DFT results

Task: estimate the r2SCAN result for rhombohedral aluminum carbide (at p = 16 GPa).
Answer: average volume per atom 10.6 Å³ per atom
Experimentally, Al4C3 (R-3m) at ambient pressure has a volume of 11.42 Å³/atom (diffraction).